First-principles data

[DFT-HSE06] GaF3 (P63/mmc): computed smallest direct gap = 7.50 eV, computed fundamental gap including spin–orbit effects = 7.49 eV [measured: GaF3 (R-3c): band gap 9.8 eV]
[DFT-HSE06] Sn2SiSe4 (P2_12_12_1, No. 19): computed smallest direct gap = 2.04 eV, computed fundamental gap including spin–orbit effects = 1.90 eV
[r2SCAN+rVV10] H2SiCO (I4/m, No. 87), spin-unpolarized: computed smallest direct gap = 4.90 eV
[DFT-HSE06] GeO2 (I4/m, No. 87): computed smallest direct gap = 4.97 eV [measured: GeO2 (rutile, P42/mnm): band gap 4.68 eV]
[DFT-HSE06] Zn3MoN4 (P-43m, No. 215): computed smallest direct gap = 3.18 eV, computed fundamental gap including spin–orbit effects = 2.59 eV, theoretical density = 5.96 g/cm3, decomposition energy (negative if stable) = 34 meV atom⁻¹
[DFT-HSE06] ordered Ba2AgAsSe0.5S0.5 (P-3m1, No. 164): computed smallest direct gap = 1.28 eV
[DFT-HSE06] ordered Cd0.2Zn0.8S (I-4, No. 82): computed smallest direct gap = 3.09 eV [measured: Cd0.2Zn0.8S (alloy, F-43m): band gap 3.25 eV (film, 190 nm, optical absorption)]
[r2SCAN+rVV10] Ta2Te3 (R-3m): computed smallest direct gap = 0.32 eV
[DFT-HSE06] Ca2AcPBr4 (P3m1, No. 156): computed smallest direct gap = 2.91 eV, computed fundamental gap including spin–orbit effects = 2.82 eV
[DFT-HSE06] Mg4CdIn2Ga4O8(PO4)4 (C2/m, No. 12): computed smallest direct gap = 4.40 eV, computed fundamental gap including spin–orbit effects = 4.40 eV
[DFT-HSE06] CuZnSc2GaO6 (P21/m): computed smallest direct gap = 3.16 eV
[DFT-HSE06] KBiO3 (Pn-3, No. 201): computed smallest direct gap = 2.12 eV, computed fundamental gap including spin–orbit effects = 2.10 eV [measured: KBiO3 (phase not stated): band gap 2.04 eV]